Simulation summary

MACE-MPA-0 (machine-learned potential) predicts that Ag2CuSn (Pmn21) (-0.8% biaxial strain in the (100) plane) has a volume of 17.7 Å³/atom. MEAM (force field) predicts that Fe4Mn (I4/mmm) has a volume of 11.8 Å³/atom. PET-OMat-S (machine-learned potential) gives Ga3AlAs4 (No. 160) (+4.5% axial strain in the [1-100] direction) a volume of 24.4 Å³/atom. revTPSS gives TaMoN2 (P-6m2) a volume of 10.5 Å³/atom. r2SCAN predicts that In2Al2S5O (No. 5) (-1% axial strain in the [100] direction) has a volume of 17.9 Å³/atom. PBE gives Hg2SeTe (No. 115) a volume of 33.8 Å³/atom. When Sc2O3 (Ia-3) at ambient pressure is measured, the volume is 11.92 Å³/atom (diffraction). PET-MAD-S 1.6 (machine-learned potential) predicts that Sc2O3 (No. 160) (at a pressure of 4 GPa) has a volume of 12.0 Å³/atom. LDA gives InGa2AlSb4 (R3m) a volume of 29.4 Å³/atom. PET-OMAD-S+D3(BJ) (machine-learned potential) gives PbCdI4 (P3m1) a volume of 34.7 Å³/atom. PET-OMAD-S (machine-learned potential) gives HfZrO4 (No. 7) (at a pressure of 1.5 GPa) a volume of 11.3 Å³/atom. MACE-MPA-0 (machine-learned potential) gives FeCoSn2 (No. 191) a volume of 17.4 Å³/atom. When NaI (Fm-3m) is measured, the volume is 33.90 Å³/atom (diffraction). PBEsol predicts that B1 NaI has a volume of 32.9 Å³/atom.